{"compound": "magnesium metagermanate ilmenite", "method": "DFT-HSE06", "enthalpy of formation [eV/atom]": -2.25, "experiment": "MgGeO3 (phase not stated): formation enthalpy -1208.3 kJ/mol (298 K)"}
{"compound": "Sc2IrCoGa4", "space_group": "Amm2", "system": "(010) surface, 6.1 Å film", "method": "DFT-r2SCAN", "surface formation energy [J m-2]": 1.72}
{"compound": "Nb8Ir", "space_group": "I4/mmm", "system": "(100)-oriented surface, film thickness 4.8 Å", "method": "DFT-HSE06", "computed band-gap energy [eV]": 0.00}
{"compound": "AlB2-type CrB2", "space_group": "P6/mmm", "system": "(11-20) surface, 5.9 Å film", "method": "DFT-PBEsol", "net magnetization [μB per atom]": 0.12}
{"compound": "CaAu4Al8", "space_group": "I4/mmm", "method": "DFT (LDA)", "DOS near EF (about ±0.4 eV) [states/eV per atom]": 0.305}
{"compound": "ordered K0.6Na0.4I", "space_group": "Immm", "system": "(100)-oriented surface, film thickness 9.5 Å", "method": "DFT (LDA)", "ionization energy [eV]": 5.61}
{"compound": "Zr3NO", "space_group": "R-3", "method": "HSEsol", "DOS near EF (about ±0.4 eV) [states/eV per atom]": 0.341}
{"compound": "β-CuCNS", "space_group": "R3m", "system": "Al_{Cu} defect, site fraction 1/8", "method": "DFT-HSE06", "computed widest gap in the density of states around EF [eV]": 1.272, "computed energy of the lowest unoccupied state relative to the highest occupied state [eV]": 1.272, "experiment": "undoped CuCNS (beta, hexagonal (rhombohedral), R3m): band gap 3.6 eV (powder, UV-visible absorption)"}